Computed values

| Compound | Space group | Case | Method | Remark | Result | experiment |
|---|---|---|---|---|---|---|
| Ta5Al6 | Cmmm | - | r²SCAN-L | - | density of states within about 0.4 eV of the Fermi level 0.504 states/eV per atom | - |
| ScAuAl | P-62c | -1.6% biaxial strain in the (10-10) plane | DFT (r2SCAN) | doubtful | density of states within about 0.4 eV of the Fermi level 0.395 states/eV per atom; mean in-plane stress, positive in tension -3.235 GPa | - |
| Mg5ZrTa3 | C2/c | - | DFT (r2SCAN) | - | formation energy 0.14 eV/atom | - |
| ZrPt6Ag | P4/mmm | - | DFT-PBEsol | - | volume 15.6 Å³/atom | - |
| cubic Co4Mn3Fe | Im-3m, no. 229 | - | r²SCAN-L | - | density of states within about 0.2 eV of the Fermi level 0.631 states/eV per atom; spin polarisation near the Fermi level 83.80 %; largest spin moment on one atom 2.961 μB | - |
| monoclinic MnFeB8 | P2/m, no. 10 | - | hybrid DFT (HSE06) | - | volume 7.1 Å³/atom | - |
| MnFe5CoGe | P2/m | P2/m order with 32% unlike pairs | SevenNet-0 (machine-learned potential) | - | volume 11.7 Å³/atom | - |
| Rh7Al | Fm-3m | -1.5% biaxial strain in the (001) plane | DFT (LDA) | - | theoretical band gap 0.00 eV | - |
| orthorhombic R-12 (CCl2F2) | Fdd2, no. 43 | at a pressure of 1 GPa | r²SCAN+D3(BJ) | doubtful: two programs disagree under rev-vdW-DF2 | hole mass (harmonic mean over directions) 6.483 m_e | - |
| rhombohedral MgIn4Sb4S | R3m, no. 160 | - | PET-OMat-S (machine-learned potential) | - | bulk modulus 38 GPa | - |
| monoclinic BWO (Bi2WO6) | C2/m, no. 12 | under uniaxial strain of -4.5% in the [010] direction | AK13 | doubtful | electron effective mass 1.84 m_e | - |
| tetragonal IrNiSi | P4/nmm, no. 129 | - | DFT (r2SCAN) | - | density 12.57 g/cm³; mean distance to the nearest neighbour 2.330 Å; lattice constant a 3.511 Å; lattice constant c 5.980 Å; mean distance from the Ir site to its 13 nearest neighbours 2.746 Å | - |
| monoclinic La2CuP2O | C2/m, no. 12 | - | DFT (r2SCAN) | - | shortest distance from P to its first shell of neighbours 2.217 Å; longest distance from P to its first shell of neighbours 2.332 Å | - |
| Zr8OsRu | P-1 | +0.8% uniaxial strain along [001] | PET-OMat-S (machine-learned potential) | - | volume 20.9 Å³/atom | - |
| monoclinic silicon dioxide (SiO2) | P2_1, no. 4 | - | DFT-PBEsol | - | electron effective mass 0.55 m_e | SiO2 (amorphous): electron mass = 0.5 m_e (film, tunnelling effective mass, thermally grown thin oxide, Fowler-Nordheim tunnelling) |
| PdCu4 | P42/m | - | EAM (force field) | - | volume 12.5 Å³/atom | volume = 12.44 Å³/atom (diffraction) |